Calculated properties

Compound	Symmetry	System	Theory	Remark	Result	observed
Be2Si2As3P	Pm, #6	Sb_Si defect (next to 2 As and 2 P), 1-in-8 replacement	rSCAN	-	average DOS within approximately ±0.4 eV of the Fermi level 0.087 states/eV per atom	-
BiInSb2Te6	Cm, #8	sheet, 1L	DFT-LDA	doubtful	E_vac − E_CBM 4.93 eV	-
ordered PtS0.5Se1.5	C2/m, #12	sheet, 1L	PBE+D3(BJ)	-	valence band maximum below the vacuum level 4.76 eV	-
rutile germanium(IV) oxide	-	-	r2SCAN meta-GGA	-	average volume per atom 9.3 Å^3/atom	volume 9.21 Å³/atom (diffraction)